Calculated properties

With a hybrid's calculation of manganese's light (HSE06 ΔSCF on r2SCAN+U's structure, scaled to measurement), we obtain for ordered Mg0.5Zn0.5S (space group P-4m2, tetragonal) a Mn²⁺ photoluminescence (PL) energy of 2.16 eV.
With r2SCAN+rVV10, we obtain for Ge2SbTe4 (space group R-3m, rhombohedral) a ρ of 6.28 g/cm^3, an energy relative to competing phases of 35 meV/atom, a cohesive energy Ec of 3.03 eV per atom and a density of states at the Fermi level of 0.44 per eV per atom. Experiment gives Ge2SbTe4 (NaCl type, metastable, Fm-3m) a density of 6.23 g/cm³ (film, X-ray reflectometry).